According to MACE-MPA-0 (machine-learned potential), monoclinic Pb2SiSe4 (space group P2_1/c, #14) has an average volume per atom of 31 A^3/atom. Experimentally, it has a volume of 27.97 Å³/atom (diffraction).